Simulation summary

Pd4AuSn (C2/m, monoclinic); r²SCAN+D3(BJ)+SOC; atomic volume 15.8 Å³ per atom
1T-NbS2; GFN1-xTB (tight binding); atomic volume 15.3 Å³ per atom
HfSnS4 (Imma); WC; atomic volume 22.9 Å³ per atom
CaPdP (Pmc2_1, orthorhombic); vdW-DF2; atomic volume 21.4 Å³ per atom
Ta4GaAlC2 (P-6m2, hexagonal); r2SCAN meta-GGA; atomic volume 14.2 Å³ per atom
Pt2AuAg8 (C2/m); PET-OMat-S (machine-learned potential); atomic volume 17.3 Å³ per atom
chi-WCo3; EAM (force field); atomic volume 12.1 Å³ per atom; vs lab value: volume = 11.69 Å³/atom (diffraction)
Hf3TiBi2P2 (P3m1, trigonal); r2SCAN meta-GGA; atomic volume 20.6 Å³ per atom